hexagonal La2O3 (space group P-3m1) was studied in MACE-MPA-0+D3(BJ) (machine-learned potential), where its formation energy equals -3.68 eV atom⁻¹. In experiments on it, the formation enthalpy is -1794 kJ/mol (A-type). hexagonal ScTlS2(11-20) surface (space group P63/mmc) (slab thickness = 9.5 Å) was studied in hybrid DFT (HSE06), where its computed energy band gap equals 2.25 eV. In experiments on bulk ScTlS2 (P63/mmc), the band gap is 1.51 eV (optical). orthorhombic BaBiO2Cl(100) surface (space group Cmcm) (slab thickness = 5.8 Å) was studied in r2SCANh, where its ionization potential equals 6.92 eV. Within r2SCAN0, orthorhombic Sc4AlInN6 (space group Cmmm) (remark: doubtful: it includes the strain energy of another functional's geometry) is found to have an alloy formation enthalpy from the I4/mmm parent compounds Sc2InN3 and Sc2AlN3 of 20.18 meV atom⁻¹. Within DFT-PBE, Ag on the Mg site (AgMg) (next to 1 S and 3 Se) in trigonal Mg2Cd4S5Se (space group P3m1) (1/6 substitution) (remark: doubtful: the moment doesn't fit the electron count, so bands are partly filled on this k-mesh) is found to have a total magnetization of the cell of 0.556 μ_B and a maximum local spin moment of 0.092 μ_B. monoclinic Sb2Se3 (space group C2/m) was studied in PBE+D3(BJ), where its V/N equals 26.2 A^3/atom. Measurements on Sb2Se3 (Pnma) find a volume of 26.92 Å³/atom (diffraction). Within DFT (r2SCAN), monoclinic Sn4Ge3(001) surface (space group C2/m) (slab thickness = 12.3 Å) is found to have a N(E) within ~0.2 eV of E_F of 0.402 states/eV per atom. hexagonal GaN(10-10) surface (slab thickness = 8.3 Å) was studied in HSE06@PBE, where its computed energy band gap equals 2.86 eV. In the lab, bulk GaN (wurtzite, P63mc) shows a band gap of 3.5 eV (300 K). orthorhombic Ni2GeSi (space group Pmn21) was studied in DFT-PBEsol, where its compression modulus equals 168 GPa. trigonal TaW3CN3 (space group P3m1) was studied in PET-OMat-S (machine-learned potential), where its V/N equals 10.6 A^3/atom. Within PET-OMat-S (machine-learned potential), a neutral Sn interstitial (Sn_i) in monoclinic SnGe5N8 (space group Pm) (28-atom supercell, referenced to the pure elements) is found to have a formation energy of 3.05 eV. Ba on the Cs site (BaCs) in vacancy-ordered double perovskite Cs2TeCl6 (space group Fm-3m) (1/8 substitution) was studied in DFT-PBE, where its unit-cell parameter a equals 10.66 Å, its average distance from the dopant site to its 12 nearest neighbors equals 3.542 Å and its volume change per atom equals -4.020 %. Within HSE06@PBE, rhombohedral Al2PAs(11-20) surface (space group R3m) (slab thickness = 9.9 Å) is found to have an electron affinity χ of 4.41 eV. Within PET-OMat-S (machine-learned potential), As on the Se site (AsSe) in trigonal Sn3SeTe2 (space group P-3m1) (in-plane biaxial strain of -0.75%, (0001) orientation (pseudocubic {111}), 1-in-4 substitution) is found to have a ΔE_sub of 0.78 eV. Within DFT (LDA), a neutral S vacancy (VS) (site 3 of 5) in monoclinic ZnS (space group Cm) (30-atom cell, S-rich growth conditions) (remark: doubtful: it includes the strain energy of another functional's geometry) is found to have a formation energy of 4.32 eV. Within DFT-PBEsol, monoclinic TiSiO4(001) surface (space group P2/c) (slab thickness = 8.9 Å) is found to have an electron affinity χ of 4.28 eV. The (110) surface of AuIn (space group P4/mmm) (10.4 Å film) was studied in WC (remark: doubtful), where its N(E) within ~0.2 eV of E_F equals 0.295 states/eV per atom. Within DFT (LDA), a thin film exposing the (001) face of MnP (~9 Å thick, outermost P replaced by As) (remark: doubtful: the cells may be in different spin or electronic states, so their differences needn't come from the stated change) is found to have a magnetization M of 0.50 μ_B/atom. Within DFT (LDA), RbWN2F (space group P4/mmm) is found to have a formation energy of -1.03 eV atom⁻¹. Within DFT-PBEsol, the (001) surface of AuSn2Sb2 (space group C2/c) (6.5 Å film) is found to have a N(E) within ~0.2 eV of E_F of 0.358 states/eV per atom. orthorhombic Zn5S2Se2Te (space group Imm2) was studied in DFT-PBEsol, where its compression modulus equals 68 GPa. Within vdW-DF, Ni on the Cr site (NiCr) in rhombohedral CrF3 (space group R-3c) (1/8 substitution) (remark: doubtful: it includes the strain energy of another functional's geometry) is found to have a ΔE_sub of 3.92 eV. The neutral Li interstitial (Li_i) in monoclinic SeS2 (space group C2) (24-atom host supercell) was studied in PBE+D3(BJ), where its largest atomic shift in the host crystal equals 0.613 Å. Within DFT (r2SCAN), triclinic Hf2Sn2Te3SSe4 (space group P1) is found to have a harmonic mean of the directional hole effective masses of 0.787 m₀ and an alloy formation enthalpy from the C2 parent compounds HfSnS2Se2 and HfSnTe2Se2 of 4.064 meV atom⁻¹. Within PBE+D3(BJ), a sheet of 2H-SnS2 (space group P-3m1) (1 layer) is found to have an electron affinity χ of 5.17 eV. Experiment gives SnS2 (P-3m1) an electron affinity of 4.16 eV (single crystal, 300 K, slight surface contamination, possible band bending, XPS and IPES). Within PET-MAD-S 1.6+D3(BJ) (machine-learned potential), a nanosheet of tetragonal GeS2 (space group P42/nmc) (2-layer) is found to have an energy of cleavage of 0.31 J/m². Within PET-OMat-S (machine-learned potential), ZnTa3Ga (space group Cmmm) is found to have a Debye temperature (elastic) of 346.3 K. monoclinic Pd4Ni2Sn2Ge (space group Pm) was studied in MACE-MPA-0 (machine-learned potential), where its compression modulus equals 131 GPa. Within DFT (LDA), tetragonal InGa2Sb3(100) surface (space group I-4m2) (slab thickness = 6.6 Å) is found to have an electron affinity χ of 4.58 eV. Within PET-OMAD-S (machine-learned potential), orthorhombic Cs2Au2Br3Cl3(110) surface (space group Fmm2) (slab thickness = 4.0 Å) is found to have an E_surf of 0.08 J/m². Within DFT-PBE, TaV (space group Cmmm) is found to have a unit-cell parameter a of 3.213 Å, a cell length b of 4.594 Å, a c lattice constant of 4.356 Å, a density of 11.98 g cm⁻³, a mean NN distance of 2.706 Å and a minimum nearest-neighbour distance of 2.706 Å. Within DFT (r2SCAN), monoclinic Mo2SSe2Te (space group P21/m) (remark: doubtful: it includes the strain energy of another functional's geometry) is found to have a formation energy of -0.68 eV atom⁻¹.